Simulation summary

Pd6TaHf in P6_3/mmc, V_{Hf}^{0} defect, 48 atoms per supercell, pure elements as reference by r2SCAN -> formation energy 2.32 eV
NiCo4 in Immm, (0 0 1) face, 6.1-Å-thick slab by PBEsol -> DOS within ~0.2 eV of E_F 1.129 states/eV per atom, spin polarisation of the electronic states near the Fermi level -73.11 %, largest local spin magnetic moment μ_spin 1.791 μ_B
AgBaSi in P6_3/mmc, (11-20) face, 8.7-Å-thick slab by LDA (remark: doubtful: it includes the strain energy of another functional's geometry) -> surface energy γ 0.98 J/m2
magnesium boronitride (Mg3BN3) in P6_3/mmc, Ge_{N} defect (4-fold site), 1-in-18 replacement by r2SCAN -> total spin moment m_s of the cell 1.001 μ_B, largest local spin magnetic moment μ_spin 0.302 μ_B
HfZrTaS6 in P312, neutral S vacancy, 27-atom cell, from the pure elements by r2SCAN+D3(BJ) -> formation energy 3.71 eV
YGaN2 in P3121 by vdW-DF (remark: doubtful) -> directional harmonic mean hole mass ⟨1/m_h*⟩⁻¹ 1.820 mₑ
CrIn2TeO8 in Cmmm by PBEsol -> net magnetization 0.17 Bohr magnetons per atom
InAl2Cu3Ag6 in C2/m by PBEsol -> bulk modulus 123 GPa
InAl2As3 in Cc, B substituting for Al (site 1 of 2), 1 in 12 by PBEsol -> computed widest band gap in the vicinity of the Fermi level 0.976 eV, computed energy gap between occupied and unoccupied states 0.976 eV
ZrPt7Si2 in I4/mmm, (100) surface, 7.9 Å film by r2SCAN -> DOS within ~0.2 eV of E_F 0.408 states/eV per atom
Ti2BN in Cmcm, (001) surface, 7.5 Å film by HSE06 -> computed electronic band gap 0.00 eV
scheelite-type calcium molybdenum oxide in I4_1/a, (0 0 1) face, 11.3-Å-thick slab by LDA -> computed minimum direct band gap 3.172 eV; vs lab value: bulk CaMoO4 (tetragonal scheelite, I41/a): band gap = 4.5 eV (single crystal, optical absorption)